Computed values

Calculations on Nb₂NaLiS₆ (Pmm2, orthorhombic) with SevenNet-l3i5 (machine-learned potential) (remark: without LO-TO splitting) yield a maximum zone-center phonon frequency (no LO-TO splitting) of 506 cm-1.
Calculations on Zn₃AuSr (I4mm, tetragonal) with PBEsol (remark: without LO-TO splitting) yield a maximum zone-center phonon frequency (no LO-TO splitting) of 175 cm-1.
Calculations on Al2PSb (R3m) with PET-OMAD-S+D3(BJ) (machine-learned potential) (remark: without LO-TO splitting) yield a maximum zone-center phonon frequency (no LO-TO splitting) of 431 cm-1.
With r²SCAN, we obtain for RbMgTlF4 (I4mm) (remark: without LO-TO splitting) a maximum zone-center phonon frequency (no LO-TO splitting) of 444 cm-1.
In experiments on Mg2SiO4 (Fd-3m), the highest zone-centre phonon is 834 cm⁻¹ (Raman). Calculations on Mg2SiO4 (I-42d) with PBEsol (remark: without LO-TO splitting) yield a maximum zone-center phonon frequency (no LO-TO splitting) of 930 cm-1.
With r²SCAN, we obtain for CoLi₄ (I4/m, tetragonal) (remark: without LO-TO splitting) a maximum zone-center phonon frequency (no LO-TO splitting) of 380 cm-1.
With PBEsol, we obtain for SnMgBr₆ (R3̄, rhombohedral) (+1.5% biaxial strain parallel to (0001)) (remark: without LO-TO splitting) a maximum zone-center phonon frequency (no LO-TO splitting) of 224 cm-1.
Calculations on HfSe (I41md) with r²SCAN (remark: without LO-TO splitting) yield a maximum zone-center phonon frequency (no LO-TO splitting) of 224 cm-1.
With r²SCAN, we obtain for Nb₃Ta₃As₃Sb₂P (C2, monoclinic) (P = 4 GPa) (remark: without LO-TO splitting) a maximum zone-center phonon frequency (no LO-TO splitting) of 362 cm-1.
With PBEsol, we obtain for ordered Ba₀.₅Ca₀.₅Se (P6₃/mmc, hexagonal) (remark: without LO-TO splitting) a maximum zone-center phonon frequency (no LO-TO splitting) of 241 cm-1.
Calculations on Ta₂O₅ (tantalum pentoxide) (C2/m, monoclinic) (P = 9 GPa) with r²SCAN (remark: without LO-TO splitting) yield a maximum zone-center phonon frequency (no LO-TO splitting) of 1030 cm-1.
Calculations on Na2BaSnCl6 (R3) (on the lattice of Na2SrSnCl6) with HSE06 (remark: without LO-TO splitting) yield a maximum zone-center phonon frequency (no LO-TO splitting) of 217 cm-1.
Calculations on B2 FeCo (Pm3̄m, cubic) (-3% biaxial strain parallel to (111)) with PBEsol (remark: without LO-TO splitting) yield a maximum zone-center phonon frequency (no LO-TO splitting) of 283 cm-1.
Calculations on Al₃Mo (P6₃/mmc, hexagonal) with PBEsol (remark: without LO-TO splitting) yield a maximum zone-center phonon frequency (no LO-TO splitting) of 381 cm-1.
Calculations on Zn₂HgCdTe₄ (R3m, rhombohedral) with PBEsol (remark: without LO-TO splitting) yield a maximum zone-center phonon frequency (no LO-TO splitting) of 184 cm-1.
Calculations on Ag₃PO₄ (silver phosphate) (P3̄m1, trigonal) (uniaxially strained by +1% along [112̄0], zero transverse strain) with PBEsol (remark: without LO-TO splitting) yield a maximum zone-center phonon frequency (no LO-TO splitting) of 972 cm-1.
Calculations on GeSiC (Imm2) (-1.5% uniaxial strain along [100]) with PET-OMAD-S (machine-learned potential) (remark: without LO-TO splitting) yield a maximum zone-center phonon frequency (no LO-TO splitting) of 711 cm-1.
Calculations on MoSeTe (P6₃mc, hexagonal) with r²SCAN+rVV10 (remark: without LO-TO splitting) yield a maximum zone-center phonon frequency (no LO-TO splitting) of 289 cm-1.
With PBEsol, we obtain for YSc2AlN4 (Cmmm) (remark: without LO-TO splitting) a maximum zone-center phonon frequency (no LO-TO splitting) of 635 cm-1.
Calculations on AsSI (arsenic sulfoiodide) (P2₁/m, monoclinic) (cell parameters taken from AsSBr) with MACE-MPA-0+D3(BJ) (machine-learned potential) (remark: without LO-TO splitting) yield a maximum zone-center phonon frequency (no LO-TO splitting) of 313 cm-1.
As measured, unstrained AgGaS2 (I-42d) has a highest zone-centre phonon of 368.3 cm⁻¹ (E(TO) mode). With r²SCAN, we obtain for tetragonal silver gallium sulfide (uniaxially strained by +1.5% along [001], zero transverse strain) (remark: without LO-TO splitting) a maximum zone-center phonon frequency (no LO-TO splitting) of 351 cm-1.
Calculations on GaIn₄PAs₄ (R3m, rhombohedral) ((0001)-plane biaxial strain: +4.5%, cell clamped out of plane) with PBEsol (remark: without LO-TO splitting) yield a maximum zone-center phonon frequency (no LO-TO splitting) of 313 cm-1.
Calculations on W₂N (ditungsten nitride) (R3̄m, rhombohedral) (P = 8 GPa) with HISS+SOC (remark: without LO-TO splitting) yield a maximum zone-center phonon frequency (no LO-TO splitting) of 704 cm-1.
With r²SCAN, we obtain for AlNi₂AgO₄ (I4̄2m, tetragonal) (remark: doubtful: the cells may differ in a second way, such as a distortion that only some of them made, so their differences needn't come from the stated change; without LO-TO splitting) a maximum zone-center phonon frequency (no LO-TO splitting) of 703 cm-1.
Calculations on CuAg₂Mg (I4/mmm, tetragonal) (+1.2% biaxial strain parallel to (110)) with HSE06 (remark: without LO-TO splitting) yield a maximum zone-center phonon frequency (no LO-TO splitting) of 242 cm-1.
Calculations on In2Ga2AsSb3 (Pmm2) (-2% biaxial strain in the (100) plane) with SG4 (remark: without LO-TO splitting) yield a maximum zone-center phonon frequency (no LO-TO splitting) of 222 cm-1.
Calculations on Ta₂Si (ditantalum silicide) (I4/mcm, tetragonal) (+2.4% uniaxial deformation along [100]) with MACE-MPA-0 (machine-learned potential) (remark: without LO-TO splitting) yield a maximum zone-center phonon frequency (no LO-TO splitting) of 368 cm-1.
Calculations on CsCl-type InPd with LDA (remark: without LO-TO splitting) yield a maximum zone-center phonon frequency (no LO-TO splitting) of 150 cm-1.
Calculations on PbAg₂SiS₂Se₂ (Fmm2, orthorhombic) with PET-OMAD-S (machine-learned potential) (remark: without LO-TO splitting) yield a maximum zone-center phonon frequency (no LO-TO splitting) of 489 cm-1.
Calculations on hexagonal close-packed nickel (applied [11̄00]–[112̄0] shear of +1.5%) with HSE06 (remark: doubtful: the cell isn't fully relaxed; without LO-TO splitting) yield a maximum zone-center phonon frequency (no LO-TO splitting) of 308 cm-1.
With GFN1-xTB (tight binding), we obtain for B₂NP (P3m1, trigonal) (+3% biaxial strain parallel to (101̄0)) (remark: without LO-TO splitting) a maximum zone-center phonon frequency (no LO-TO splitting) of 887 cm-1.
Calculations on NiCo₃Rh₂ (C2/m, monoclinic) with HSE06 (remark: without LO-TO splitting) yield a maximum zone-center phonon frequency (no LO-TO splitting) of 275 cm-1.